{"formula": "FeNi6Pt", "sg": "#123", "case": "-0.75% strain applied along the [001] axis", "xc": "PBE", "net spin moment [μB/atom]": 0.86}
{"formula": "Fe3Co2Ni", "sg": "P-3m1", "xc": "revPBE", "net spin moment [μB/atom]": 2.04}
{"formula": "Ir2NbO8V", "sg": "#6", "xc": "PBE+U", "net spin moment [μB/atom]": 0.13}
{"formula": "titanium mononitride", "sg": "#187", "xc": "PBE", "net spin moment [μB/atom]": 0.24}
{"formula": "Co3Ir", "sg": "P4/mmm", "case": "on the lattice of Co3Cu", "xc": "PBEsol", "remark": "doubtful", "net spin moment [μB/atom]": 0.98}
{"formula": "Na4CuPdF8", "sg": "P-1", "case": "+1.6% biaxial strain in the (100) plane, other dimensions held", "xc": "HSE06", "net spin moment [μB/atom]": 0.07}
{"formula": "lead iron tantalate", "sg": "#123", "case": "fixed Ba2FeTaO6 cell", "xc": "LAK", "net spin moment [μB/atom]": 0.50}
{"formula": "CrCuFeIn", "sg": "#99", "xc": "PBEsol", "remark": "not the ground state", "net spin moment [μB/atom]": 1.26}
{"formula": "Hf2Nb2CrC5", "sg": "R3m", "xc": "PBEsol", "net spin moment [μB/atom]": 0.16}
{"formula": "CuMgO2", "sg": "#156", "case": "ordering with P3m1 symmetry, 25% of pairs unlike", "xc": "PBE+U", "net spin moment [μB/atom]": 0.25}
{"formula": "CaMnBi2", "sg": "P4/nmm", "case": "-3% biaxial strain in the (110) plane", "xc": "PBEsol", "net spin moment [μB/atom]": 0.00}
{"formula": "Nb2O8VW", "sg": "#47", "xc": "LDA (VWN)", "net spin moment [μB/atom]": 0.19}
{"formula": "kalininite (zinc thiochromite)", "case": "(001) biaxial strain, ε = -1.6%", "lab value": "unstrained ZnCr2S4 (Fd-3m): saturation moment per atom = 0.8571 μB (single crystal, in a saturating field, 1.5 K, pulsed-field magnetisation)", "xc": "PBE", "net spin moment [μB/atom]": 0.86}
{"formula": "Fe3MnNi12", "sg": "#123", "case": "(001) biaxial strain, ε = +1.6%", "xc": "PBEsol", "net spin moment [μB/atom]": 1.21}
{"formula": "HfO6V2", "sg": "#21", "case": "(100) in-plane biaxial strain of -3%, no out-of-plane cell relaxation", "xc": "PBE", "net spin moment [μB/atom]": 0.22}
{"formula": "NiAs3O9", "sg": "Cc", "xc": "PBE+U", "net spin moment [μB/atom]": 0.23}